Calculated properties

SevenNet-l3i5 (machine-learned potential) gives ordered SnGe0.5Si1.5N4 (Pm) (remark: without LO-TO splitting) a top zone-centre optical mode of 957 cm-1.

PET-OMat-S (machine-learned potential) predicts that ordered Ga0.5In0.5As0.5Sb0.5 (Pmm2) (remark: without LO-TO splitting) has a top zone-centre optical mode of 210 cm-1.

SevenNet-l3i5 (machine-learned potential) predicts that YNbO4 (P-4m2) (remark: without LO-TO splitting) has a top zone-centre optical mode of 635 cm-1. Measurements on YNbO4 (M fergusonite (monoclinic), C2/c) find a highest zone-centre phonon of 815 cm⁻¹ (powder, Raman-active modes only, Raman spectroscopy).

DFT-LDA gives 3R-CuInO2 (remark: without LO-TO splitting) a top zone-centre optical mode of 683 cm-1. As measured, it has a highest zone-centre phonon of 678 cm⁻¹ (3-layer polytype, powder, Raman).

MACE-MPA-0 (machine-learned potential) gives rutile SnO2 (shear strain of +2.4% between the [001] and [100] directions) (remark: without LO-TO splitting) a top zone-centre optical mode of 707 cm-1. In experiments on unstrained SnO2 (P42/mnm), the highest zone-centre phonon is 781 cm⁻¹ (Raman).

GGA-PBEsol predicts that GaAlPAs (Pmm2) (-0.5% biaxial strain in the (001) plane) (remark: without LO-TO splitting) has a top zone-centre optical mode of 435 cm-1.

Tersoff (force field) gives ordered Si0.5Ge0.5 (R3m) (+2.4% (0001) biaxial strain) (remark: without LO-TO splitting) a top zone-centre optical mode of 461 cm-1. In experiments on Si0.5Ge0.5 (diamond-type random alloy, Fd-3m), the highest zone-centre phonon is 490 cm⁻¹ (film, 300 K, Raman scattering).

GGA-PBEsol gives rutile GeO2 (remark: without LO-TO splitting) a top zone-centre optical mode of 817 cm-1. In the lab, GeO2 (P42/mnm) shows a highest zone-centre phonon of 873 cm⁻¹ (rutile-type, 300 K, micro-Raman spectroscopy).

r²SCAN gives WS3 (P4/nmm) (remark: doubtful: it relaxed to a cell whose proportions differ from the given one's by over 8%; without LO-TO splitting) a top zone-centre optical mode of 541 cm-1.

MACE-MPA-0 (machine-learned potential) predicts that L10 NiFe (P4/mmm) (at 3 GPa) (remark: without LO-TO splitting) has a top zone-centre optical mode of 260 cm-1.

SevenNet-l3i5 (machine-learned potential) gives Co2ZrSi6 (Immm) (remark: without LO-TO splitting) a top zone-centre optical mode of 464 cm-1.

GGA-PBEsol gives PtGe (P63mc) (remark: without LO-TO splitting) a top zone-centre optical mode of 265 cm-1.

PET-MAD-S 1.6 (machine-learned potential) gives SnSi5C6 (P3m1) (remark: without LO-TO splitting) a top zone-centre optical mode of 924 cm-1.

GGA-PBE predicts that ordered Mg0.5Hg0.5S (P-4m2) (remark: without LO-TO splitting) has a top zone-centre optical mode of 331 cm-1.

GGA-PBE predicts that BaAl2TiO6 (R32) (remark: without LO-TO splitting) has a top zone-centre optical mode of 771 cm-1.

GGA-PBE predicts that ordered W0.5Mo0.5 (Cmmm) (-0.8% strain applied along the [001] axis) (remark: without LO-TO splitting) has a top zone-centre optical mode of 247 cm-1.